Calculated properties

crystal & space group & case & method & result & observed \\
\hline
chromium rhenium boride CrRe13B6 & P3m1 & - & DFT (PBE) & a-axis lattice constant 7.492 Å; lattice parameter c 4.921 Å & - \\
intermetallic CoFe & Cm & - & DFT (PBEsol) & a-axis lattice constant 8.852 Å; lattice parameter b 2.787 Å; lattice parameter c 5.592 Å; calculated density 8.735 g/cm^3; mean nearest-neighbour (NN) spacing 2.409 Å; cell angle beta (conventional cell) 108.4 degrees & CoFe (wairauite, Pm-3m): density 8.2 g/cm³ \\
zirconium tin carbide ZrSn3C4 & P-43m & - & DFT (PBEsol) & a-axis lattice constant 5.046 Å; calculated density 6.402 g/cm^3; mean nearest-neighbour (NN) spacing 2.182 Å; shortest bond length from C to its first coordination sphere 2.179 Å; longest C–X distance (X = first-shell neighbor) 2.187 Å & - \\
magnesium germanium nitride & R3m & +0.8% (0001) biaxial strain & DFT (PBEsol) & a-axis lattice constant 3.225 Å; lattice parameter c 16.15 Å; calculated density 4.279 g/cm^3; mean nearest-neighbour (NN) spacing 1.882 Å; shortest bond length from Mg to its first coordination sphere 2.000 Å; longest Mg–X distance (X = first-shell neighbor) 2.143 Å & unstrained MgGeN2 (Pna21): density 4.41 g/cm³ (X-ray density, X-ray powder diffraction) \\
cadmium lead zinc oxide Cd2PbZnO4 & Amm2 & P = 6 GPa & PBE+D3(BJ) & a-axis lattice constant 4.669 Å; lattice parameter b 6.967 Å; lattice parameter c 6.548 Å; calculated density 8.752 g/cm^3; mean nearest-neighbour (NN) spacing 2.216 Å; avg. NN distance at the Pb site (4 neighbors) 2.372 Å & - \\
SnGeSi4N8 & Pm & -1.5% (001) biaxial strain & DFT (PBE) & a-axis lattice constant 7.827 Å; lattice parameter b 2.994 Å; lattice parameter c 8.037 Å; calculated density 4.211 g/cm^3; mean nearest-neighbour (NN) spacing 1.773 Å; shortest bond length from Si to its first coordination sphere 1.732 Å & - \\
MnPtNi6 & P4/mmm & - & DFT (PBEsol) & a-axis lattice constant 3.554 Å; lattice parameter c 7.118 Å; calculated density 11.12 g/cm^3; mean nearest-neighbour (NN) spacing 2.486 Å; shortest bond length from Ni to its first coordination sphere 2.477 Å; longest Ni–X distance (X = first-shell neighbor) 2.553 Å & - \\
4H-germanium & P63/mmc & - & DFT (PBEsol) & a-axis lattice constant 4.004 Å; lattice parameter c 13.13 Å; calculated density 5.293 g/cm^3; mean nearest-neighbour (NN) spacing 2.451 Å; minimum distance from Ge to any other atom 2.448 Å & a = 3.99, c = 13.107 Å (4-layer polytype, powder X-ray diffraction refinement); Ge (diamond, Fd-3m): density 5.32 g/cm³ (298 K) \\
Cd2LiGe & F-43m & at 3 GPa & DFT (r2SCAN) & a-axis lattice constant 6.669 Å; calculated density 6.815 g/cm^3; mean nearest-neighbour (NN) spacing 2.888 Å; shortest bond length from Li to its first coordination sphere 2.888 Å; longest Li–X distance (X = first-shell neighbor) 2.888 Å; relative volume change -4.895 % & - \\
indium vanadium oxide In4V2O7 & P-3m1 & - & PBE+U & a-axis lattice constant 5.967 Å; lattice parameter c 7.818 Å & - \\
CsCdBr3 & P63/mmc & - & DFT (PBEsol) & a-axis lattice constant 7.619 Å; lattice parameter c 6.705 Å; calculated density 4.779 g/cm^3; mean nearest-neighbour (NN) spacing 2.977 Å & a = 7.681, c = 6.726 Å (hexagonal), density 4.77 g/cm³ (hexagonal) \\
pyrochlore Mn2In2O7 & - & - & PBE+U & a-axis lattice constant 9.877 Å & a = 9.717 Å \\